Calculated properties

According to DFT-PBEsol, rhombohedral TiMoCN [R3m, #160] has a cell volume per atom of 10 Å³/atom. According to DFT-r2SCAN, orthorhombic Ag9Li [Pmmm, #47] has a density ρ of 9.516 g cm⁻³, a ⟨dNN⟩ of 2.861 angstrom and an average distance from the Li site to its 12 nearest neighbors of 2.864 angstrom. According to DD-PBE0, C6H8B2Te4 [P-1] has a computed VBM–CBM gap of 3.1 eV. According to DFT-PBEsol, orthorhombic Cu5Hg [Cmmm, #65] has an average DOS within approximately ±0.2 eV of the Fermi level of 0.295 states/eV per atom, a VRH shear modulus G of 43.21 GPa, a Hill-averaged Young's modulus of 118.2 GPa, a Poisson's ratio (Voigt–Reuss–Hill average) of 0.368, a longitudinal wave speed cL in a polycrystal of 4.291 km s⁻¹ and a shear sound speed (polycrystalline) of 1.963 km s⁻¹. At the DFT-r2SCAN level, orthorhombic BaRu2Ga5 [Immm, #71] (remark: doubtful) shows a density ρ of 6.809 g cm⁻³. At the non-SCC DFTB+LJ (tight binding) level, triclinic C20H10N2 [P-1, #2] shows a computed VBM–CBM gap of 1.6 eV. At the DFT-PBEsol level, D022 VNi3 [I4/mmm, #139] shows a density ρ of 8.758 g cm⁻³, a ⟨dNN⟩ of 2.461 angstrom, a lattice parameter a of 3.480 angstrom, a c of 7.107 angstrom and an average distance from the Ni site to its 12 nearest neighbors of 2.478 angstrom. Experiment gives VNi3 (I4/mmm) a = 3.543, c = 7.221 Å. According to DFT-r2SCAN, Pt4NiCu5 [P4/mmm] has a net magnetization of 0.1 μ_B/atom.